Simulation summary

Task: estimate the DFT-r2SCAN result for TiRuAl₂ (F4̄3m, #216) (biaxially strained by +2.25% in the (111) plane).
Answer: mean atomic volume 15 A^3/atom

Q: What does DFT (LDA) give for Mg₂NiLi (Fm3̄m, #225)?
A: The DOS within ~0.2 eV of EF is 0.458 states/eV per atom, the average electron speed at the Fermi level is 6.697 10⁵ m/s, the modulus of rigidity (Hill average) is 38.88 GPa, the isotropic Young's modulus in the Voigt–Reuss–Hill (VRH) scheme is 98.59 GPa, the C11 is 104.0 GPa and the C12 is 54.25 GPa.

Task: estimate the WC result for L12 NbCo₃ (Pm3̄m, #221) (uniaxial strain ∥ [001]: -0.8%).
Answer: DOS within ~0.2 eV of EF 0.979 states/eV per atom and average electron speed at the Fermi level 2.626 10⁵ m/s

Q: What does EAM (force field) give for TiNi₅ (F4̄3m, #216)?
A: The mean atomic volume is 12 A^3/atom.

Q: What does r2SCAN+D3(BJ) give for C₇H₈N₄O (P2₁, #4)?
A: The calculated bandgap energy is 3.7 eV.

Q: What does r2SCAN+rVV10 give for an ultrathin sheet of ordered NbS₁.₅Te₀.₅ (uniaxial strain εxx = +1.6%, x ∥ shortest lattice vector) (remark: doubtful)?
A: The work function is 6.0 eV.

Task: estimate the DFT-PBEsol result for BaHfP₂ (R3̄m, #166).
Answer: DOS within ~0.2 eV of EF 0.194 states/eV per atom and average electron speed at the Fermi level 5.573 10⁵ m/s

Task: estimate the PET-OMat-S (machine-learned potential) result for HfPdAs (P6̄2m, #189).
Answer: formation enthalpy -0.8 eV atom⁻¹

Task: estimate the DFT-HSE06 result for Cd₂Be₃Se₅ (I4̄m2, #119).
Answer: ρ 5.044 g/cc, average nearest-neighbor distance 2.339 angstrom, a 3.848 angstrom, lattice constant c 28.76 angstrom and average of the 4 shortest interatomic distances from the Se site 2.412 angstrom

Q: What does r2SCAN+rVV10 give for Cu₂Ni (P3̄m1, #164)?
A: The mean atomic volume is 11 A^3/atom.

Q: What does MACE-MPA-0 (machine-learned potential) give for CoPt₄ (I4/mmm, #139) (biaxially strained by +1.6% in the (001) plane)?
A: The total energy per atom referenced to zero strain is 5.961 meV per atom and the mean biaxial stress (tension positive) is 3.785 GPa.

Q: What does DFT-PBEsol give for MnCo2Ga3 (P4/mmm)?
A: The net magnetization is 0.4 μB/atom.

Q: What does DFT-HSE06 give for LiAgNaTaTe₄ (P222, #16)?
A: The calculated smallest direct gap is 2.300 eV.

Task: estimate the DFT-HSE06 result for Al₂In₄SbPAs₄ (Cm, #8).
Answer: electron band mass 0.07 m_0

Task: estimate the DFT-HSE06 result for AlPd₃ (Pm3̄m, #221).
Answer: DOS within ~0.4 eV of EF 0.538 states/eV per atom

Q: What does vdW-DF3-opt1 give for Tl₂TeCl₄I₂ (I4/m, #87)?
A: The formation enthalpy is -0.9 eV atom⁻¹.

Q: What does SCAN+rVV10 give for CaMg₂Ir (Cmcm, #63) (biaxially strained by -0.5% in the (001) plane)?
A: The DOS within ~0.2 eV of EF is 0.391 states/eV per atom.

Q: What does DFT-HSE06 give for lanthanum(III) oxide (Pnma, #62)?
A: The calculated bandgap energy is 3.9 eV.
When La2O3 (P-3m1) is measured, the band gap is 5.4 eV.

Q: What does DFT-r2SCAN give for Ba₄SbAsBr₂ (I4̄m2, #119)?
A: The formation enthalpy is -1.9 eV atom⁻¹.

Task: estimate the DFT-r2SCAN result for GeFe2O4 (Fd-3m) (-3% biaxial strain in the (111) plane).
Answer: mean atomic volume 10 A^3/atom
Experimentally, unstrained GeFe2O4 (Fd-3m) has a volume of 10.63 Å³/atom (diffraction).

Task: estimate the DFT-PBEsol result for Au₂AgCu₂Zn₂ (C2/m, #12).
Answer: formation enthalpy -0.1 eV atom⁻¹

Task: estimate the DFT-HSE06 result for HfZr₂Pt₄Bi₄ (Aem2, #39) (remark: doubtful: it includes the strain energy of another functional's geometry).
Answer: ΔE relative to the I4̄2m configuration 3.148 meV per atom

Q: What does DFT-r2SCAN give for MgMn₄S₄Te (I4̄m2, #119)?
A: The net magnetization is 2.0 μB/atom.

Task: estimate the DFT-HSE06 result for CdH₂F₄ (Fddd, #70).
Answer: bulk modulus 82 GPa

Q: What does M11 give for beta-barium borate?
A: The calculated smallest direct gap is 11.78 eV.

Task: estimate the PET-OMAD-S (machine-learned potential) result for BaMg₂Au₂ (I4/mmm, #139) (uniaxial strain ∥ [001]: -0.75%).
Answer: total energy per atom referenced to zero strain 0.227 meV per atom and stress along the uniaxial loading direction (positive for tension) -0.375 GPa

Task: estimate the DFT-r2SCAN result for Hg2Cd2S2TeSe (P4/mmm).
Answer: formation enthalpy -0.3 eV atom⁻¹

Task: estimate the DFT-PBEsol result for CoCu₄In (F4̄3m, #216).
Answer: mean atomic volume 13 A^3/atom

Q: What does rVV10 give for BaRuAs (P4/nmm)?
A: The formation enthalpy is -0.6 eV atom⁻¹.

Q: What does DFT-PBEsol give for MnPt₅Zn₄ (P4/mmm, #123)?
A: The DOS within ~0.2 eV of EF is 0.294 states/eV per atom, the electron spin polarization in an energy window around EF is -5.97 %, the largest on-site spin moment is 3.720 μ_B, the magnetocrystalline anisotropy energy (positive for an easy axis) is 0.239 meV per atom, the magnetocrystalline anisotropy constant K (K > 0 for an easy axis) is 2.720 MJ/m³ and the μ_orb of the most magnetic element is 0.047 μ_B.

Task: estimate the HSE06+D3(BJ) result for ordered InSbS₁.₅Te₁.₅ (P2/m, #10) (constrained to the Bi₂Sb₂S₃Te₃ lattice).
Answer: calculated bandgap energy 0.0 eV

Task: estimate the M11 result for ScGe₂SbTe₅ (P3m1, #156).
Answer: calculated smallest direct gap 3.833 eV